Computed values

| Crystal | Space group | System | Functional | Result | measured |
|---|---|---|---|---|---|
| hexagonal AlNbPd2 | P63/mmc | - | PET-OMAD-S (machine-learned potential) | mean atomic volume 15.9 Å³/atom | - |
| Sc4ZrTiO2 | P-6m2 | 1 + 1 superlattice | MS2 | theoretical band-gap energy 0.00 eV | - |
| V4C2SnGe | P-3m1 | 2 + 2 superlattice | r2SCAN meta-GGA | mean atomic volume 12.6 Å³/atom | - |
| Po2Bi2S | - | sheet, two layers, parallel, Po over Po | LDA (VWN) | theoretical band-gap energy 0.36 eV | - |
| orthorhombic B3V2 | Cmcm | - | DFT (PBEsol) | density of states within about 0.4 eV of the Fermi energy 0.388 states/eV per atom | - |
| tetragonal CaMg2Sb2 | I4/mmm | - | DFT (PBEsol) | mean atomic volume 27.3 Å³/atom | CaMg2Sb2 (P-3m1): volume 28.51 Å³/atom (diffraction) |
| InSb2Te4 | - | sheet, bilayer, 0° twist, Te atop Te | optPBE-vdW | interlayer binding energy of the bilayer 0.217 J/m² | - |
| Ir2Pb3 | P-3m1 | - | PET-OMAD-S (machine-learned potential) | elastic stiffness c44 40.25 GPa; maximum zone-centre vibrational frequency of the computational cell 130.6 cm⁻¹; Hill-averaged Poisson ratio 0.397; polycrystalline longitudinal sound velocity 3.024 km/s; transverse elastic wave velocity in the polycrystal 1.252 km/s; Debye temperature ΘD from the average sound velocity 150.6 K | - |
| Sr2Rh | Fm-3m | - | r2SCAN meta-GGA | formation energy -0.12 eV per atom | - |
| cubic Cu3FeSe4 | P-43m | - | DFT (PBEsol) | mean atomic volume 20.1 Å³/atom | - |
| hexagonal Al2GeMn | P63/mmc | - | DFT (PBEsol) | theoretical band-gap energy 0.00 eV | - |
| rhombohedral CsCu3KP2Rb | R-3m | SL with (m, n) = (2, 2) | PET-OMat-S+D3(BJ) (machine-learned potential) | Hill-averaged shear modulus GH 9.01 GPa; polycrystalline Young's modulus (Hill) 24.30 GPa; elastic stiffness c11 39.82 GPa; elastic stiffness c12 13.95 GPa; elastic stiffness c13 21.77 GPa; elastic stiffness c33 53.17 GPa | - |
| Ce2IrPtSi2 | Imm2 | 1 + 1 superlattice | TM | formation energy -0.99 eV per atom | - |
| rhombohedral NbS2 | R3m | - | rVV10 | formation energy -1.16 eV per atom | NbS2 (phase not stated): formation enthalpy -1.23 eV/atom (298.15 K) |
| Sc2Os3Co | R-3m | - | MACE-MPA-0 (machine-learned potential) | formation energy -0.36 eV per atom | - |
| B1 NY | - | - | r2SCAN meta-GGA | mean atomic volume 14.7 Å³/atom | volume 14.50 Å³/atom (diffraction) |
| HfNbSi2C4 | Pm | 2 + 2 superlattice | r2SCAN meta-GGA | mean atomic volume 12.2 Å³/atom | - |
| monoclinic As2Nb | C2/m | - | HSE06 hybrid DFT | theoretical band-gap energy 0.00 eV | band gap 0 eV (a metal, no gap) |
| tetragonal PtV | P4/mmm | - | DFT (PBEsol) | density of states within about 0.4 eV of the Fermi energy 0.834 states/eV per atom | - |
| monoclinic CsH2RbTe2 | Pm | SL with (m, n) = (1, 1) | DFT (PBEsol) | mean atomic volume 35.3 Å³/atom | - |
| trigonal MnO2Se2Sr2Zn | P3m1 | - | PET-OMat-S (machine-learned potential) | mean atomic volume 22.0 Å³/atom | - |
| monoclinic Al2AsInNP | Pm | SL with (m, n) = (1, 1) | PET-MAD-S 1.6 (machine-learned potential) | formation energy -0.52 eV per atom | - |
| tetragonal AuCu3 | I4/mmm | - | PBEsol+D3(BJ) | theoretical band-gap energy 0.00 eV | AuCu3 (Fm-3m): band gap 0 eV (a metal, no gap) |
| RuN2 | Pnnm | - | PBEsol+DMFT | largest screened d-shell local moment in the paramagnetic phase 0.148 μB; largest instantaneous d-shell moment m_inst 1.466 μB; effective mass enhancement 1.198 | - |